How well do first-principles methods describe LaCuSe2 (P21/c)?

### Volume
| source | value | notes |
|---|---|---|
| r2SCAN | 23.37 Å³/atom | calculated |
| PBE | 23.57 Å³/atom | calculated |
| r2SCAN+D4 | 23.05 Å³/atom | calculated |
| r2SCAN+rVV10 | 22.95 Å³/atom | calculated |
| HSEsol | 22.59 Å³/atom | calculated |
| lab | 23.06 Å³/atom | diffraction |

### Density
| source | value | notes |
|---|---|---|
| PBE | 6.35 g/cm³ | calculated |
| r2SCAN+rVV10 | 6.52 g/cm³ | calculated |
| HSEsol | 6.62 g/cm³ | calculated |
| r2SCAN+D4 | 6.49 g/cm³ | calculated |
| r2SCAN | 6.4 g/cm³ | calculated |
| lab | 6.65 g/cm³ | monoclinic, X-ray |